Benchmark for Hf11Ga10 (I4/mmm)

Volume. Calculations give 18.51 Å³/atom with r²SCAN. Measurements give 18.54 Å³/atom (diffraction).